Calculated properties

[r²SCAN] CaMn2PN [Cmcm]: maximum phonon frequency = 796 cm-1, highest Γ-point LO phonon wavenumber = 796 cm-1, average phonon frequency = 272 cm-1, Debye temperature from the mean phonon frequency = 522 K, largest phonon band gap = 306 cm-1, zero-point vibrational energy = 50.6 meV/atom
[r²SCAN] cesium tetraperoxotantalate (Cs3Ta(O2)4) [I-42m]: maximum phonon frequency = 898 cm-1, average phonon frequency = 300 cm-1, Debye temperature from the mean phonon frequency = 575 K, largest phonon band gap = 301 cm-1, zero-point vibrational energy = 55.7 meV/atom, specific heat c_v at 298 K = 0.340 J/g·K
[r²SCAN] YSc(AsO4)2 [I-4m2]: maximum phonon frequency = 962 cm-1, highest Γ-point LO phonon wavenumber = 956 cm-1, average phonon frequency = 401 cm-1, Debye temperature from the mean phonon frequency = 770 K, largest phonon band gap = 238 cm-1, zero-point vibrational energy = 74.7 meV/atom
[r²SCAN] ε-NiIn [P6/mmm]: maximum phonon frequency = 258 cm-1, average phonon frequency = 154 cm-1, Debye temperature from the mean phonon frequency = 295 K, largest phonon band gap = 0 cm-1, zero-point vibrational energy = 28.6 meV/atom, specific heat c_v at 298 K = 0.273 J/g·K
[r²SCAN] CsCl-type CaPd [Pm-3m]: maximum phonon frequency = 237 cm-1, average phonon frequency = 120 cm-1, Debye temperature from the mean phonon frequency = 231 K, largest phonon band gap = 19 cm-1, zero-point vibrational energy = 22.4 meV/atom, specific heat c_v at 298 K = 0.329 J/g·K
[r²SCAN+rVV10] Cd5TeS4 [I-4m2]: maximum phonon frequency = 294 cm-1, highest Γ-point LO phonon wavenumber = 287 cm-1
[r²SCAN+rVV10] Tl2TiCl6 [Fm-3m]: maximum phonon frequency = 381 cm-1, highest Γ-point LO phonon wavenumber = 380 cm-1, average phonon frequency = 143 cm-1, Debye temperature from the mean phonon frequency = 274 K, largest phonon band gap = 52 cm-1, zero-point vibrational energy = 26.6 meV/atom
[r²SCAN+U] GaSnMoO6 [P42nm]: maximum phonon frequency = 810 cm-1, average phonon frequency = 390 cm-1, Debye temperature from the mean phonon frequency = 748 K, largest phonon band gap = 8 cm-1, zero-point vibrational energy = 72.5 meV/atom, specific heat c_v at 298 K = 0.434 J/g·K
[r²SCAN] BaBi2F8 [C2/m]: maximum phonon frequency = 456 cm-1, highest Γ-point LO phonon wavenumber = 431 cm-1, average phonon frequency = 196 cm-1, Debye temperature from the mean phonon frequency = 375 K, largest phonon band gap = 14 cm-1, zero-point vibrational energy = 36.4 meV/atom
[r²SCAN] Ca2ZnAs2 [Cmc21]: maximum phonon frequency = 263 cm-1, highest Γ-point LO phonon wavenumber = 263 cm-1, average phonon frequency = 155 cm-1, Debye temperature from the mean phonon frequency = 297 K, largest phonon band gap = 0 cm-1, zero-point vibrational energy = 28.8 meV/atom
[r²SCAN] CuMg(SeO3)2 [C2/m]: maximum phonon frequency = 954 cm-1, highest Γ-point LO phonon wavenumber = 954 cm-1, average phonon frequency = 369 cm-1, Debye temperature from the mean phonon frequency = 708 K, largest phonon band gap = 138 cm-1, zero-point vibrational energy = 68.7 meV/atom
[r²SCAN+U] BiCoO(AsO4) [P-1]: maximum phonon frequency = 871 cm-1, highest Γ-point LO phonon wavenumber = 867 cm-1, average phonon frequency = 354 cm-1, Debye temperature from the mean phonon frequency = 679 K, largest phonon band gap = 160 cm-1, zero-point vibrational energy = 65.8 meV/atom
[r²SCAN] hexagonal tungsten disilicide (remark: may be too low, without LO-TO splitting): maximum phonon frequency = 460 cm-1
[r²SCAN] Ca2PdF6 [Cmce]: maximum phonon frequency = 576 cm-1, highest Γ-point LO phonon wavenumber = 576 cm-1, average phonon frequency = 263 cm-1, Debye temperature from the mean phonon frequency = 504 K, largest phonon band gap = 47 cm-1, zero-point vibrational energy = 48.9 meV/atom
[r²SCAN] T1-pentamolybdenum trisilicide: maximum phonon frequency = 483 cm-1, average phonon frequency = 246 cm-1, Debye temperature from the mean phonon frequency = 471 K, largest phonon band gap = 0 cm-1, zero-point vibrational energy = 45.7 meV/atom, specific heat c_v at 298 K = 0.311 J/g·K; vs measured: Debye temperature 521 K
[r²SCAN+U] BaVSi2O7 [Cmcm]: maximum phonon frequency = 1281 cm-1, highest Γ-point LO phonon wavenumber = 1279 cm-1, average phonon frequency = 462 cm-1, Debye temperature from the mean phonon frequency = 886 K, largest phonon band gap = 118 cm-1, zero-point vibrational energy = 85.9 meV/atom
[r²SCAN] Nb4Ni4Si7 [I4/mmm]: maximum phonon frequency = 466 cm-1, average phonon frequency = 256 cm-1, Debye temperature from the mean phonon frequency = 491 K, largest phonon band gap = 0 cm-1, zero-point vibrational energy = 47.6 meV/atom, specific heat c_v at 298 K = 0.406 J/g·K
[r²SCAN] Cu3Au-type HfIr3: maximum phonon frequency = 203 cm-1, average phonon frequency = 139 cm-1, Debye temperature from the mean phonon frequency = 267 K, largest phonon band gap = 0 cm-1, zero-point vibrational energy = 25.9 meV/atom, specific heat c_v at 298 K = 0.127 J/g·K
[r²SCAN+U] MnV3O8 [Cm] (remark: may be too low, without LO-TO splitting): maximum phonon frequency = 970 cm-1
[r²SCAN+U] Sc2V3O8 [P-1]: maximum phonon frequency = 771 cm-1, highest Γ-point LO phonon wavenumber = 771 cm-1, average phonon frequency = 385 cm-1, Debye temperature from the mean phonon frequency = 739 K, largest phonon band gap = 0 cm-1, zero-point vibrational energy = 71.6 meV/atom
[r²SCAN] Ca3BiO3Cl3 [Pnma]: maximum phonon frequency = 620 cm-1, highest Γ-point LO phonon wavenumber = 620 cm-1, average phonon frequency = 232 cm-1, Debye temperature from the mean phonon frequency = 445 K, largest phonon band gap = 26 cm-1, zero-point vibrational energy = 43.1 meV/atom
[r²SCAN+rVV10] PdBi2 [I4/mmm]: maximum phonon frequency = 112 cm-1, average phonon frequency = 70 cm-1, Debye temperature from the mean phonon frequency = 135 K, largest phonon band gap = 0 cm-1, zero-point vibrational energy = 13.1 meV/atom, specific heat c_v at 298 K = 0.141 J/g·K; vs measured: Debye temperature 138 K (tetragonal beta phase, single crystal, calorimetric, relaxation calorimetry)
[r²SCAN] KFe2S3 [Cmcm]: maximum phonon frequency = 418 cm-1, highest Γ-point LO phonon wavenumber = 415 cm-1, average phonon frequency = 200 cm-1, Debye temperature from the mean phonon frequency = 384 K, largest phonon band gap = 72 cm-1, zero-point vibrational energy = 37.2 meV/atom
[r²SCAN] vanadium monoselenide (VSe) [P63/mmc]: maximum phonon frequency = 275 cm-1, average phonon frequency = 178 cm-1, Debye temperature from the mean phonon frequency = 341 K, largest phonon band gap = 0 cm-1, zero-point vibrational energy = 33.0 meV/atom, specific heat c_v at 298 K = 0.360 J/g·K
[r²SCAN] Lu2Ru2O7 [Fd-3m] (remark: may be too low, without LO-TO splitting): maximum phonon frequency = 737 cm-1
[r²SCAN] MgInAlS4 [I-4]: maximum phonon frequency = 486 cm-1, highest Γ-point LO phonon wavenumber = 486 cm-1, average phonon frequency = 244 cm-1, Debye temperature from the mean phonon frequency = 468 K, largest phonon band gap = 19 cm-1, zero-point vibrational energy = 45.3 meV/atom
[r²SCAN] zinc-blende GaN [F-43m]: maximum phonon frequency = 735 cm-1, highest Γ-point LO phonon wavenumber = 734 cm-1, average phonon frequency = 422 cm-1, Debye temperature from the mean phonon frequency = 809 K, largest phonon band gap = 199 cm-1, zero-point vibrational energy = 78.5 meV/atom; vs measured: zone-centre LO phonon 742 cm⁻¹ (zincblende); GaN (P63mc): Debye temperature 600 K (298 K)
[r²SCAN+rVV10] Sr3Al2As4 [C2/c]: maximum phonon frequency = 357 cm-1, average phonon frequency = 165 cm-1, Debye temperature from the mean phonon frequency = 317 K, largest phonon band gap = 60 cm-1, zero-point vibrational energy = 30.7 meV/atom, specific heat c_v at 298 K = 0.341 J/g·K
[r²SCAN] Ba2PtInO6 [R-3m] (remark: has imaginary modes; may be too low, without LO-TO splitting): maximum phonon frequency = 745 cm-1
[r²SCAN] La5Cu5O13 [P4/m] (remark: has imaginary modes; may be too low, without LO-TO splitting): maximum phonon frequency = 606 cm-1
[r²SCAN+U] ScV2O6 [Cm]: maximum phonon frequency = 1044 cm-1, highest Γ-point LO phonon wavenumber = 1042 cm-1, average phonon frequency = 400 cm-1, Debye temperature from the mean phonon frequency = 766 K, largest phonon band gap = 29 cm-1, zero-point vibrational energy = 74.3 meV/atom
[r²SCAN] CuScW2O8 [P-1]: maximum phonon frequency = 924 cm-1, highest Γ-point LO phonon wavenumber = 911 cm-1, average phonon frequency = 373 cm-1, Debye temperature from the mean phonon frequency = 716 K, largest phonon band gap = 70 cm-1, zero-point vibrational energy = 69.4 meV/atom